Ag15P4S16Cl3 (I-43d): calculated and measured properties

Volume: calculated: PBEsol 20.87 Å³/atom; HSE06 22.28 Å³/atom; r2SCAN 21.84 Å³/atom; PET-OMAD-S (machine-learned potential) 20.86 Å³/atom; r2SCAN+D3(BJ) 21.37 Å³/atom | lab: 21.49 Å³/atom (diffraction)
Lattice constant a: calculated: HSE06 15.02 Å | lab: 14.838 Å (diffraction)